Calculated properties

With HSE12s, we obtain for Cd2Zn4S3Se3 (space group P3m1, trigonal) a calculated energy gap of 1.8 eV. Calculations on CoAuCu3In (space group P3m1, trigonal) (in the PdAuCu3In lattice) with PBEsol+DMFT yield a calculated energy gap of 0.0 eV. Calculations on HgAsP (space group R3m) with DFT-r2SCAN yield a calculated energy gap of 0.9 eV. With MS0, we obtain for YAl3B4O12 (space group R32) (at 16 GPa) a calculated energy gap of 6.4 eV. As measured, YAl3B4O12 (R32) at ambient pressure has an optical gap of 7.5 eV (ultraviolet transmission cutoff). Calculations on Fe6GaGe2 (space group P-62m, hexagonal) with DFT-HSE06 yield a calculated energy gap of 0.0 eV. Calculations on Pt2ZnAl2 (space group P-3m1) (at 8 GPa) with HSEsol yield a calculated energy gap of 0.0 eV. With DFT-HSE06, we obtain for Ge9C7 (space group P3m1) a calculated energy gap of 0.0 eV. With rev-vdW-DF2, we obtain for HfPt2S2Se4 (space group P3m1) (-2.4% biaxial strain in the (0001) plane, other dimensions held) a calculated energy gap of 0.0 eV. Calculations on MoSeTe (space group Cm, monoclinic) (biaxially strained by -1% in the (100) plane) with rev-vdW-DF2 yield a calculated energy gap of 0.8 eV. With DFT-PBEsol, we obtain for SiGe (space group P3m1, trigonal) a calculated energy gap of 0.4 eV. Measurements on Si0.5Ge0.5 (alloy, amorphous) find an optical gap of 1.43 eV (film, hydrogenated a-Si,Ge:H, about 50 at.% Ge, magnetron sputtered, Tauc plot). With DFT-r2SCAN, we obtain for Nb5Si3 (space group I4/mcm) (+3% uniaxial strain along [100], other dimensions held) a calculated energy gap of 0.0 eV. Measurements on unstrained Nb5Si3 (I4/mcm) find a band gap of 0 eV (metallic, no gap). With DFT-HSE06, we obtain for LaSc3As4Te4 (space group Pm) a calculated energy gap of 0.4 eV. With SG4, we obtain for HfNi2Si2 (space group I4/mmm, tetragonal) ([110] axis strained uniaxially by +1%) a calculated energy gap of 0.0 eV. Calculations on HfPdAg (space group I4mm, tetragonal) ([110] axis strained uniaxially by +1%) with optPBE-vdW yield a calculated energy gap of 0.0 eV. With DFT-HSE06, we obtain for SnHfMoS6 (space group P3m1, trigonal) (at 6 gigapascals) a calculated energy gap of 0.0 eV. Calculations on CsSrBi (space group P4/nmm, tetragonal) (at 3 gigapascals) with GLLB-SC yield a calculated energy gap of 2.7 eV. With DFT-HSE06, we obtain for Ti3Sn (space group Pm-3m, cubic) (biaxially strained by +2.4% in the (110) plane) a calculated energy gap of 0.0 eV. With DFT-PBEsol, we obtain for GeH2 (space group Pnma) a calculated energy gap of 0.0 eV. Calculations on zinc aluminate (space group Cmcm, orthorhombic) with DFT (LDA) yield a calculated energy gap of 3.8 eV. With DFT-r2SCAN, we obtain for Sr2Mo2CP2 (space group C2/m, monoclinic) (in the Sr2Mn2CP2 lattice) a calculated energy gap of 0.0 eV. Calculations on HgInBr4 (space group P-1, triclinic) with DD-r2SCANH yield a calculated energy gap of 4.1 eV. With GW (G0W0 from r2SCAN), we obtain for SrMg3PbN4 (space group P1) (P1 order with 46% unlike pairs) (remark: doubtful: a label or description may not fit the structure that was computed) a calculated energy gap of 1.1 eV. With DFT (LDA), we obtain for rutile titanium dioxide (space group P42/mnm, tetragonal) a calculated energy gap of 1.8 eV. As measured, it has a band gap of 3.0 eV (rutile). With DFT-HSE06, we obtain for BaMgZn2 (space group R3m, rhombohedral) ([0001] axis strained uniaxially by -2%) a calculated energy gap of 0.0 eV.